Simulation summary

Formula, Symmetry, System, Theory, Remark, Result, measured
Tl3ClBr2, "P-3m1, #164", -, DFT-r2SCAN, -, volume per atom 35.9 A^3/atom, -
H8Mn4P4SO19, "P1, #1", -, DFT-HSE06, not the ground state, calculated largest eigenvalue gap in the neighborhood of the Fermi level 2.518 eV; calculated highest occupied to lowest unoccupied eigenvalue gap 2.518 eV; maximum site-projected spin moment 3.557 μB, -
Ca4PtAu, -, "(001) film, thickness ≈ 11 Å, indices referred to the ordered cell, Eu substituted for the outermost Ca", DFT-HSE06, -, calculated electronic band gap 0.00 eV, -
CoPdSi4, "R-3m, #166", -, rSCAN, -, average DOS within approximately ±0.4 eV of the Fermi level 0.189 states/eV per atom, -
ScZnGaAl, "Pmmm, #47", "neutral Al-on-Sc antisite (Al_{Sc}), 32-atom supercell, elemental reference states", MACE-MPA-0 (machine-learned potential), -, defect formation energy 2.43 eV, -
Ti2Nb3CN4, P-6m2, "neutral N vacancy (next to 3 Nb and 3 Ti), 40-atom cell", DFT-r2SCAN, -, average DOS within approximately ±0.4 eV of the Fermi level 0.419 states/eV per atom, -
Sc4PdIn3, "P4/mmm, #123", "(110) face, 9.3-Å-thick slab", HSEsol, -, average DOS within approximately ±0.2 eV of the Fermi level 0.500 states/eV per atom, -
ordered Hf2Ge0.5Si0.5, "I422, #97", "(100) face, 6.5-Å-thick slab", DFT-PBEsol, -, average DOS within approximately ±0.2 eV of the Fermi level 0.833 states/eV per atom, -
LaVO4 (lanthanum vanadate), "I4_1/a, #88", "substitutional Cl impurity at the O site (Cl_{O}), dopant: Cl, 6.25%", DFT-r2SCAN, doubtful, calculated largest eigenvalue gap in the neighborhood of the Fermi level 2.067 eV, "undoped LaVO4 (monoclinic monazite, P21/c): band gap = 3.4 eV (powder, 300 K, diffuse reflectance)"
LiSbS, "P2_1/m, #11", "substitutional Bi impurity at the S site (Bi_{S}), 1/8 substitution", MACE-MPA-0 (machine-learned potential), -, substitutional energy 2.43 eV, -
SeO2 (selenium dioxide), "P2_12_12_1, #19", "substitutional P impurity at the O site (P_{O}) (1-fold site), 1/16 substitution", r²SCAN+D3(BJ), -, total magnetic moment per cell 1 μB; maximum site-projected spin moment 0.491 μB, -
FeRhSe2, P-4m2, "sheet, 1 layer", r²SCAN+D3(BJ), -, average nearest-neighbor distance 2.361 angstrom; distance between the outermost atomic planes 2.813 angstrom; unit-cell parameter a 3.792 angstrom, -